Calculated properties

mBJ predicts that rhombohedral BiFeO3 (R3c) has a max. atomic spin moment ms of 4.003 μB. Measurements on it find an ordered moment of 3.75 μB (R3c, for Fe).
PET-MAD-S 1.6 (machine-learned potential) gives SrInF6 (Fm-3m) (remark: without LO-TO splitting) a highest phonon wavenumber at q = 0 (without LO–TO splitting) of 524 1/cm.
DFT-r2SCAN predicts that Pd3In (R-3m, rhombohedral) has a lattice constant a of 5.655 Å, a cell parameter along the c axis of 6.928 Å, a calculated density of 11.27 g/cm³, a mean distance to the closest neighbouring atom of 2.828 Å and a mean bond length at the In site for 12-fold coordination of 2.828 Å.
DFT (LDA) predicts that NbPtGa (F-43m, cubic) (-1% uniaxial strain parallel to [001]) has a mean atomic volume of 17.5 A^3/atom.
DFT-r2SCAN predicts that BaSrSbCl (R3m, rhombohedral) has a lowest zone-center optical phonon frequency (negative if imaginary) of 73.33 1/cm.
r2SCAN+rVV10 gives BaPb2F6 (Immm, orthorhombic) a mean atomic volume of 17.8 A^3/atom.
DFT-r2SCAN gives ordered Sn0.5Ge1.5C (P3m1, trigonal) (biaxially strained by +1.6% in the (0001) plane, cell otherwise fixed) a mean density of states in a window of roughly ±0.2 eV centred on EF of 0.109 states/eV per atom, a strain energy of 6.502 meV per atom and a direction-averaged in-plane stress σip (positive for tension) of 3.776 GPa.
DFT-HSE06 gives In4GeS3 (I4/mmm, tetragonal) a mean atomic volume of 22.1 A^3/atom.
DFT-r2SCAN gives TiTe2 (titanium ditelluride) (Fd-3m, cubic) a mean density of states in a window of roughly ±0.4 eV centred on EF of 0.441 states/eV per atom, a Hill shear modulus of 18.62 GPa, a Young's modulus E in the Hill approximation of 47.50 GPa, a stiffness matrix element C11 of 55.91 GPa, a stiffness matrix element C12 of 24.97 GPa and a stiffness matrix element C44 of 21.07 GPa.
DFT-HSE06 predicts that MgCd2PClI2 (Pm, monoclinic) has a mean atomic volume of 34.2 A^3/atom.
r2SCAN+rVV10 gives ordered Sn0.8Ge0.2Te (I4, tetragonal) a me* of 0.18 m0.
DFT (LDA) predicts that MgZn2Se3 (P-4m2, tetragonal) (remark: doubtful: it includes the strain energy of another functional's geometry) has a heat of formation of -0.84 eV per atom.
DFT-HSE06 gives Cd4Hg2Se2TeS3 (C2) a calculated bandgap energy of 1.08 eV.
BLYP predicts that GeSi5C5Sn (P3m1, trigonal) (under 5 GPa pressure) has a mean density of states in a window of roughly ±0.4 eV centred on EF of 0.116 states/eV per atom.
N12 predicts that Sr3AsCl3 (Pm-3m, cubic) has a heat of formation of -1.89 eV per atom.
SCAN predicts that ordered RbLiTe0.5Se0.5 (Imma, orthorhombic) (remark: doubtful: it includes the strain energy of another functional's geometry) has an alloy formation enthalpy from the P4/nmm parent compounds RbLiTe and RbLiSe of 12.45 meV per atom.
WC predicts that ordered YSi0.75Ge0.25 (Cm, monoclinic) has a calculated bandgap energy of 0.00 eV.
DFT-HSE06 predicts that AgGaSeTe (Cc) (at 3 GPa) has a calculated bandgap energy of 1.42 eV.
DFT-HSE06 predicts that CaCuGe (P63/mmc, hexagonal) has a mean atomic volume of 20.9 A^3/atom. Measurements on CaCuGe (Pna21) find a volume of 19.46 Å³/atom (diffraction).
DFT-HSE06 predicts that SrSiN2 (I-42d, tetragonal) has a mean atomic volume of 13.1 A^3/atom. In experiments on SrSiN2 (P21/c), the volume is 13.81 Å³/atom (diffraction).
SevenNet-0 (machine-learned potential) gives ordered Ba0.25Sr0.5Ca0.25O (P4/mmm, tetragonal) a mean atomic volume of 18.2 A^3/atom.
PBEsol on HSE06 bands+SOC predicts that ZnSiN2 (zinc silicon nitride) (R3m, rhombohedral) (under 5 GPa pressure) has an electron mobility (directional average, 300 K) of 568.1 cm²/Vs, a μe in the basal plane at 300 K of 656.2 cm²/Vs, a c-axis component of the electron mobility tensor at 300 K of 391.9 cm²/Vs, a Tr(μh)/3 at T = 300 K of 56.26 cm²/Vs and an in-plane (ab) hole mobility at 300 K of 77.82 cm²/Vs.
DFT-r2SCAN gives TiNiSi4 (P4/mmm) (+1.6% biaxial strain in the (100) plane) a mean density of states in a window of roughly ±0.2 eV centred on EF of 0.351 states/eV per atom, an intraband plasma frequency ωp (isotropic average) of 3.958 eV, a (ρλ)_avg over directions of 16.54 10⁻¹⁶ Ω m², a strain energy of 6.976 meV per atom and a direction-averaged in-plane stress σip (positive for tension) of 4.734 GPa.
rVV10 predicts that ordered In0.25Ga0.75Te0.75S0.25 (P3m1, trigonal) (under biaxial strain of +2% in the (0001) plane) has a mean atomic volume of 31.5 A^3/atom.